First-principles data

crystal  symmetry  case  functional  remark  result  measured
CdS₃Se₃Zn₅  P3m1  -  Stillinger-Weber (force field)  -  V/N 22 Å3/atom  -
monoclinic O₂Zr  P2₁/c  at 7.5 GPa  r²SCAN  -  V/N 11 Å3/atom  O2Zr (P21/c) at ambient pressure: volume 11.74 Å³/atom (diffraction)
ε-Ag3Sn  Pmmn  -1.6% uniaxial strain along [001]  GGA-PBE  -  V/N 19 Å3/atom  unstrained Ag3Sn (Pmmn): volume 18.49 Å³/atom (diffraction)
GaAlO3  R3c  -  GGA-PBE  -  V/N 9 Å3/atom  -
Au₃InNi₃Sn  Pmm2  -  r²SCAN  -  net spin moment 0.1 μ_B/atom  -
O₃PbSr  Pm3̄m  on the lattice of SrTiO3  GGA-PBE  -  bulk elastic modulus 325 GPa  -
Cd₃S₄Zn  Cm  +1% uniaxial strain along [001]  PBE+D3(BJ)  -  V/N 24 Å3/atom  -
TaV  P3̄m1  -  GGA-PBEsol  -  V/N 16 Å3/atom  -
LaO₇ScSi₂  C2  at 16 GPa  GGA-PBEsol  -  computed bandgap 5.0 eV  -
BRe₃  Cmcm  +1% uniaxial strain along [100]  GGA-PBE  -  maximum first-shell B–neighbour separation r_max 2.253 angstrom; ⟨ε⊥⟩ -0.309 %  -
As₄BaIn₄Sr  P3̄m1  -  GGA-PBE  -  V/N 30 Å3/atom  -
Au₂Pt  Cmcm  -  revTPSS  doubtful: it includes the strain energy of another functional's geometry  heat of formation 0.1 eV per atom  -
NbO₄Ta  Cmmm  at 20 GPa  r²SCAN  -  maximum first-shell Nb–neighbour separation r_max 2.044 angstrom; volumetric change -6.368 %  -
Pb2ScTaO6  P4/mmm  -  HSE06  -  computed bandgap 3.2 eV  -
Al₃AuHf₂  R3̄m  +2.4% biaxial strain in the (11-20) plane, other dimensions held  GGA-PBEsol  -  DOS near EF (about ±0.2 eV) 0.698 states/eV per atom  -
argutite (GeO₂)  -  +6.75% shear strain between [100] and [001]  GW (G₀W₀@PBE)  -  computed minimum direct band gap 3.026 eV  unstrained GeO2 (rutile, P42/mnm): optical gap 5.35 eV (direct-allowed transition)